Task: estimate the DFT-r2SCAN result for Mo4AgK3O12 in Im-3m (spin-orbit: if heavy).
Answer: phonon-limited resistivity at 300 K along the most conductive direction (r2SCAN, with any spin-orbit correction) 9.89 μΩ·cm, ρ_max/ρ_min over directions (r2SCAN, SOC-corrected where applicable) 1.00, electrical resistivity due to phonon scattering at 77 K in the Ziman approximation, using r2SCAN with any correction for spin-orbit interaction 0.48 μΩ·cm, temperature coefficient of the phonon-limited resistivity at 300 K 0.522 % per K, Drude momentum relaxation time of electrons at 300 K in r2SCAN, with any spin-orbit coupling correction included 19.7 fs and r²SCAN intraband plasma frequency with spin-orbit coupling correction, if any 5.01 eV

Task: estimate the DFT-r2SCAN result for Pd6Ag5Zn in P4/mmm.
Answer: average volume per atom 15.7 Å³/atom

Task: estimate the DFT-r2SCAN result for Ir2Ba3O9 in R3m.
Answer: average volume per atom 15.0 Å³/atom

Q: What does a photodiode's simulation (drift-diffusion, with HSE06's gap and AMSET on r2SCAN's bands) give for GeTe2O8 in Cc (wavelength: 266, thickness: 1200, diameter: 40, bias: 3, gap: HSE06, bands: semilocal)?
A: The photodiode 3 dB bandwidth is 8.76 GHz, the photodiode quantum efficiency (QE) at 266 nm is 100 %, the efficiency-bandwidth product is 8.76 GHz and the saturation current density J_sat is 843.9 A/cm².

Q: What does DFT-r2SCAN give for GdFeCo in Imma?
A: The ΔHf is -0.08 eV atom⁻¹.

Task: estimate the DFT-r2SCAN result for Sr2Pt2Ag in Immm.
Answer: ΔHf -0.75 eV atom⁻¹

Task: estimate the strained cells' levels (r2SCAN, without spin-orbit coupling) result for AlYLa2Te6 in Cmc2_1 (temperature: 900, bands: hse06, carriers: holes, doping: 19).
Answer: deformation potential constant for holes 2.2 eV

Q: What does DFT-HSE06 give for NaLaAg2(BO3)2 in P21/c?
A: The calculated bandgap energy is 3.52 eV.

Task: estimate the DFT-r2SCAN result for the (11-20) surface of FeMn3Si4 in R3.
Answer: surface energy σ 1.78 J/m²

Q: What does an independent-particle absorption spectrum (r2SCAN, shifted to G0W0's gap) give for Zr12O23 in P1 (gap: G0W0, wavelength: 230, thickness: 500)?
A: The calculated absorption onset relative to the band gap is 0.13 eV, the n(230 nm) is 2.56 and the Δn(230 nm) is 0.201.

Task: estimate the r2SCAN, quasi-harmonic to first order result for BeSiP2 in I-42d.
Answer: r²SCAN linear thermal expansion coefficient αc at 300 K 4.0 ppm/°C

Q: What does DFT-PBEsol give for RuLiP in P4/nmm?
A: The average volume per atom is 15.0 Å³/atom.

Q: What does r2SCAN+rVV10 give for LiCdGa3As4 in P-43m?
A: The ΔHf is -0.41 eV atom⁻¹.

Q: What does DFT-r2SCAN give for Al2Fe2Mn2Si5 in P-4c2?
A: The average volume per atom is 12.0 Å³/atom.

Q: What does DFT-r2SCAN give for the (101) surface of Sc5As2Te4 in P2/m?
A: The surface energy σ is 0.63 J/m².

Task: estimate the r2SCAN with the gap of HSE06, with independent particles result for M-type TaLuO4 in C2/c.
Answer: extinction coefficient k of the film at 193 nm 0.34 and film refractive index at 193 nm 2.91

Q: What does DFT-r2SCAN give for Al2SiTe in I-42d (temperature: 300)?
A: The κL along the highest-κ direction at 300 K (r2SCAN, BTE) is 16.18 W m-1 K-1, the direction-averaged phonon thermal conductivity of the isotopically pure crystal at 300 K from the Boltzmann transport equation with r2SCAN is 16.52 W m-1 K-1, the Γ_4ph/Γ_total of heat-carrying phonons at 300 K (r2SCAN, BTE) is 8.0 %, the phonon mean free path at which the normalized cumulative κL reaches 0.5 (BTE with r2SCAN, T = 300 K) is 183.4 nm, the κ_lat along the a axis at 300 K from the phonon Boltzmann equation in r2SCAN is 16.18 W m-1 K-1 and the r2SCAN lattice thermal conductivity κL in the b direction at 300 K from the phonon Boltzmann equation is 16.18 W m-1 K-1.

Q: What does r2SCAN+rVV10 give for V2MnK2O7 in P-42_1m?
A: The total magnetic moment per atom is 0.00 μB per atom.

Q: What does anisotropic Eliashberg theory in r2SCAN give for Ir4Si5 in P2_1/m?
A: The anisotropic Migdal–Eliashberg critical temperature Tc calculated with r²SCAN is 0.0 K.

Task: estimate the DFT-r2SCAN result for LiBaInTe2 in R3m.
Answer: ρ_calc 4.57 g/cm^3, signed distance to the hull of all other phases (positive above) 111 meV/atom and cohesion energy 3.30 eV atom⁻¹

Task: estimate the DFT-r2SCAN result for the (10-14) surface of Zn2Cu2LuP3 in R-3m.
Answer: vacuum work function 3.76 eV

Q: What does r2SCAN+rVV10 give for Cd2SrSb2 in Pnma?
A: The average volume per atom is 30.0 Å³/atom.
In experiments on Cd2SrSb2 (P-3m1), the volume is 30.04 Å³/atom (diffraction).

Task: estimate the DFT-r2SCAN result for AgZn2GaSe4 in Pc.
Answer: high-frequency dielectric constant ε∞ (r2SCAN) 6.88

Task: estimate the phonons at Γ and the response to a field (r2SCAN) result for Zn2GeSiAs4 in I-4 (temperature: 300, bands: hse06, carriers: electrons, doping: 19).
Answer: AMSET input static dielectric constant ε0 13.7 and effective polar phonon energy 33 meV